Computed values

formula & symmetry & case & experimental value & functional & result \\
\hline
K₄Hf₅O₁₂ & No. 164 & - & - & G0W0 from r2SCAN & calculated difference between the direct and fundamental G0W0 band gaps without excitonic effects 0.00 eV \\
EuIrIn₂ & No. 63 & - & - & r2SCAN & calculated band-gap energy 0.00 eV \\
Na₃AuO₂ & No. 136 & - & volume = 17.97 Å³/atom (diffraction) & r2SCAN & atomic volume 17.7 Å^3/atom \\
Lu₃Ru & No. 62 & - & - & r2SCAN & shear modulus G 35 GPa; elastic modulus 91 GPa \\
Ti₂NbZn & No. 216 & double counting: fixed, bands: pbesol, kelvin: 600 & - & PBEsol+DMFT at 600 K with a fixed double counting, paramagnetic & DMFT bandgap E_g in the PM phase 0.0 eV; DMFT mass enhancement 1.36; linear specific-heat coefficient γ (DMFT, per f.u.) 21.5 mJ/(mol K²); max. long-lived local moment m_z (DMFT, PM phase) 0.61 μ_B; highest DMFT-calculated instantaneous local moment along the quantization axis 1.80 μ_B \\
LiYO2 & P4/nmm & - & - & HSE06 & calculated band-gap energy 2.90 eV \\
TaS (tantalum monosulfide) & No. 166 & - & - & G0W0 from HSE06 with spin-orbit coupling & classification margin from one-shot GW 0.19 eV \\
BeAl₂SiN₄ & No. 82 & - & - & r2SCAN & density ρ 3.26 g/cm³; signed distance to the hull of all other phases (positive above) 39 meV per atom; crystal binding energy relative to isolated atoms 5.83 eV atom⁻¹ \\
Be₂SnGeP₄ & No. 82 & - & - & the RPA on formation and cohesion (on r2SCAN's orbitals) & RPA cohesive energy 3.73 eV atom⁻¹ \\
Y₃Ni₆Ga₂ & No. 229 & - & - & r2SCAN & atomic volume 15.8 Å^3/atom \\
zircon-type scandium orthoarsenate & No. 141 & - & - & AFQMC on cohesion (against r2SCAN) & cohesive energy correction ΔE_coh from AFQMC 0.04 eV atom⁻¹ \\
CuMnO2 & C2/m & - & - & DFT (HSE06) & HSE06 starting-point band gap for G0W0 2.05 eV \\
CaVO₂ & No. 141 & - & - & r2SCAN+U & density ρ 4.34 g/cm³; signed distance to the hull of all other phases (positive above) 64 meV per atom \\
CsCrF4 & P-62m & (11-21) surface & - & r2SCAN+U & surface energy 0.46 J m⁻² \\
Cs₆InAs₃ & No. 11 & - & - & r2SCAN+rVV10 & calculated band-gap energy 1.15 eV \\
Ba₂Sc₂O₅ & No. 55 & - & - & diffusion Monte Carlo on cohesion (with LDA's fixed nodes, against r2SCAN) & ΔE_coh (DMC − DFT) -0.13 eV atom⁻¹ \\
Mn₅O₈ & No. 12 & - & - & derived from the RPA on the spins' coupling (on r2SCAN+U's orbitals) & RPA energy of the ferromagnetic state relative to the most stable antiparallel order 30 meV per magnetic atom \\
CrTi3S6 & R-3 & - & - & PBEsol+DMFT at 600 K with a fixed double counting & minimum of the magnetic-ion character at the VBM and at the CBM (DMFT, 0 if gapless or if the gap is set by a wide band) 0.00 % \\
KFeTi3O8 & Cm & - & - & G0W0 from HSE06 & minimum spin-conserving direct band gap (HSE06+G0W0) 4.46 eV; exchange splitting of the conduction band minimum from G0W0 on top of HSE06 0.00 eV; G₀W₀(HSE06) fundamental gap 4.46 eV; energy separation between spin-up and spin-down valence band maxima from one-shot GW on HSE06 0.00 eV \\
GdTiO3 & Pnma & - & - & r2SCAN+U & shear modulus G 76 GPa; elastic modulus 200 GPa \\
Ca(SCN)₂ (calcium thiocyanate) & No. 15 & - & - & r2SCAN & formation energy -0.52 eV atom⁻¹ \\
InSiTe3 & R-3 & - & - & HSE06 & calculated E_g^dir 1.29 eV; calculated E_g^SOC 1.00 eV \\
Ga₂Te₃ (gallium sesquitelluride) & No. 9 & - & - & r2SCAN+rVV10 & total magnetic moment per atom 0.00 Bohr magnetons per atom \\
beta-gadolinium dihydride & - & - & - & r2SCAN & bulk modulus K 80 GPa \\